DFT results

formula  symmetry  system  functional  remark  result  measured
Sr3(BO3)As  P63/mmc  -  r²SCAN  -  density 4.20 g/cm^3; energy above the convex hull of competing phases -52 meV atom⁻¹; cohesion energy 5.46 eV/atom  -
Mg3P2  Ia-3  -  HSE06  -  computed minimum direct band gap 2.23 eV  band gap = 1.6 eV (approximate value)
tetragonal Hg₃ZnSe₄  I4̄2m  -  r²SCAN  -  bulk modulus B_0 53 GPa  -
tetragonal Zn₃BeS₄  I4̄2m  -  HSE06  -  computed bandgap 4.06 eV  -
tetragonal NaInTe₂  I4̄2d  (101) face  r²SCAN  -  surface energy 0.29 J/m^2  -
orthorhombic Zn₂TaN₃  Cmc2₁  neutral vacancy on the zinc sublattice  r²SCAN  -  change in net magnetic moment per vacancy 2 Bohr magnetons  -
monoclinic Pd₅Te₂  C2/m  (111̄) face  r²SCAN  perhaps lowered by a distortion  surface energy 0.70 J/m^2  -
trigonal La₃N₂  P3̄m1  -  r2SCAN+rVV10  -  E_exf per unit area 90.28 meV/Å²  -
hexagonal Er₂FeIr₃  P6₃/mmc  (101̄2) face  r²SCAN  -  E_vac − E_F 3.45 eV  -
tetragonal Ba₃MnO₅  I4/mcm  -  r2SCAN+U  -  formation energy per atom -2.64 eV/atom  -
monoclinic Ni₅O₆  C2/m  -  r²SCAN  -  Wulff shape elongation 1.01; flatness of the equilibrium crystal shape 1.13; percentage area of the main crystallographic form in the equilibrium habit 52.2 %; weighted surface energy γ̄ (Wulff shape) 1.05 J/m^2; ΔE_f (5 nm particle) -1.015 eV/atom  -
alpha-Mg₂SiO₄  -  -  the study of doping limits (r2SCAN, against HSE06's band edges)  -  n-type Fermi-level pinning position below the conduction band edge 0.65 eV  -
rhombohedral Sc₃CrO₆  R3̄  neutral vacancy on the oxygen sublattice, O-rich conditions  r2SCAN+U  -  defect formation enthalpy ΔH_f 6.35 eV  -
tetragonal Ba₃CdO  I4/mcm  -  r2SCAN+rVV10  -  largest atomic magnetic moment 0.26 Bohr magnetons; saturation magnetic polarisation J_s 0.00 T; absolute value of the spin polarization at E_F 0.00 %; energy by which FM order is favored over the best competing order -28 meV per magnetic atom  -
MnMo3Sb4O4F36  P1  -  r2SCAN+U+rVV10  -  V/N 13.9 Å³/atom  -
hexagonal LaPdSb  P6₃/mmc  (112̄4) face  r²SCAN  -  surface energy 0.93 J/m^2  -
cubic Sn₆SiO₈  F4̄3m  -  HSE06  -  minimum vertical separation between the two lowest conduction bands near the CBM (HSE06, up to 5 eV) 1.15 eV  -
monoclinic ScIn₃N₄  Cm  -  r2SCAN+rVV10  -  V/N 15.2 Å³/atom  -
calcium ferrite-type MgAl₂O₄  Pnma  -  HSE06  -  computed minimum direct band gap 7.14 eV  -
Pb7Al16SbTe32  I422  -  HSEsol  -  formation energy per atom -0.49 eV/atom  -
Nd4NiMn3O12  P-1  -  r2SCAN+U  -  bulk modulus B_0 169 GPa  -
orthorhombic Tb₃NS₃  Pnma  -  r2SCAN+D4  -  density 6.64 g/cm^3; energy above the convex hull of competing phases 1 meV atom⁻¹  -
La2Sn2O7  Fd-3m  -  r2SCAN+rVV10  -  V/N 13.9 Å³/atom  -
Gd2Hf2O7  Fd-3m  -  r²SCAN  -  largest atomic magnetic moment 6.86 Bohr magnetons; saturation magnetic polarisation J_s 0.00 T; energy by which FM order is favored over the best competing order -2 meV per magnetic atom  -
Ca2Al2O5  Ima2  -  r²SCAN  -  density 3.51 g/cm^3; energy above the convex hull of competing phases -1 meV atom⁻¹; cohesion energy 6.15 eV/atom  density = 3480 kg/m³ (orthorhombic, prepared at 2500 MPa, X-ray density)
cubic MgZn₃S₄  P4̄3m  -  a hybrid's calculation of manganese's light (HSE06 ΔSCF on r2SCAN+U's structure, scaled to measurement)  -  Mn²⁺ emission energy 2.14 eV  -
hexagonal InAlSe₃  P6₁  -  r2SCAN+rVV10  -  shear modulus 18 GPa; Young's modulus 46 GPa  -
Er2Cu11Ga6  R-3m  (10-11) surface, slab: large  r²SCAN  -  ΔE_H* (r2SCAN) -0.56 eV; ΔE_S* (r2SCAN) -2.06 eV; hydrogen adsorption energy minus sulfur adsorption energy with the r2SCAN meta-GGA functional 1.50 eV  -
trigonal K₁₆Na₁₆PbO₃(TeO₃)₁₅  P3  -  r²SCAN  -  formation energy per atom -1.56 eV/atom  -
tetragonal MgZnSn₂As₄  I4̄  chromium substitutional on tin  r2SCAN+rVV10, against HSE06's band edges  -  energy of the defect's acceptor level (E_VBM = 0) 0.60 eV; ionization energy of the deepest defect level, measured from the nearer band edge 0.38 eV; photon energy ħω_max at the maximum of the defect emission band 0.44 eV; classical carrier capture barrier ΔE_b 0.30 eV  -
Hf₂AlN MAX phase  -  -  HSE06  -  bulk modulus K at the HSE06 level 167 GPa; G_HSE06 124 GPa; HSE06 Young's modulus 298 GPa  -
cubic Rb₃SbS₃  P2₁3  -  r²SCAN  -  computed bandgap 3.05 eV  -